Computed values

Crystal & Space group & Theory & Heat of formation [eV per atom] & observed \\
\hline
YNiAl4Ga2 & R-3m & HSE & -0.40 & - \\
Cd3Se2Te & P31m & PET-OMAD-S (machine-learned potential) & -0.49 & - \\
TaCsI6 & C2/m & HSE & -0.92 & - \\
Bi2Ge2Se7 & C2/m & MACE-MPA-0 (machine-learned potential) & -0.13 & - \\
Co2AlTi & P4/mmm & r²SCAN & -0.55 & Co2AlTi (Fm-3m): formation enthalpy = -220 kJ/mol (powder, 298 K, high-temperature direct synthesis calorimetry) \\
SnAu2MgS4 & P-42m & SCAN & -0.47 & - \\
BeCd6Te7 & R3 & r²SCAN-L & -0.51 & - \\
ZnRh5Ni4 & P4/mmm & GGA-PBEsol & 0.05 & - \\